In experiments on SnCl2 (Pnma), the band gap is 3.9 eV. HSE gives SnCl2 [C2/m] a computed widest gap near the Fermi level of 2.922 eV and a computed gap between filled and empty levels of 2.922 eV. TASK predicts that rhombohedral Si3C [R3] has a computed widest gap near the Fermi level of 1.012 eV and a computed gap between filled and empty levels of 1.012 eV. HSE predicts that trigonal GaBPSb [P3m1] has a computed widest gap near the Fermi level of 1.278 eV and a computed gap between filled and empty levels of 1.278 eV. HSE predicts that a phosphorus-on-antimony substitution (site 2 of 2) in monoclinic Cs3RbAu2Sb2 [Pm] (sublattice concentration 1/8) has a computed widest gap near the Fermi level of 1.565 eV and a computed gap between filled and empty levels of 1.565 eV. Measurements on CdSe0.8Te0.2 (alloy, P63mc) find a band gap of 1.56 eV (film, optical absorption). HSE gives a neutral Cd vacancy (next to 4 Se) in Cd5Se4Te [I-4] (30-atom cell) (remark: doubtful: the run may have ended in a false, metastable or unconverged electronic or spin state) a computed widest gap near the Fermi level of 1.573 eV and a computed gap between filled and empty levels of 0.000 eV. When undoped MgSiN2 (Pna21) is measured, the band gap is 5.6 eV (X-ray emission and absorption). DD-r²SCANH gives Ca substituting for Mg in orthorhombic MgSiN2 [Pna21] (1 in 8) a computed widest gap near the Fermi level of 6.414 eV and a computed gap between filled and empty levels of 6.414 eV. evGW0@r²SCAN predicts that a neutral hafnium-site vacancy (site 2 of 2) in monoclinic Hf2TiGeO8 [P2] (36-site supercell) has a computed widest gap near the Fermi level of 2.532 eV and a computed gap between filled and empty levels of 2.532 eV. r²SCANh predicts that a lead-on-strontium substitution in monoclinic SrSeO4 [P2_1/c] (sublattice concentration 1/4) has a computed widest gap near the Fermi level of 5.794 eV and a computed gap between filled and empty levels of 5.794 eV.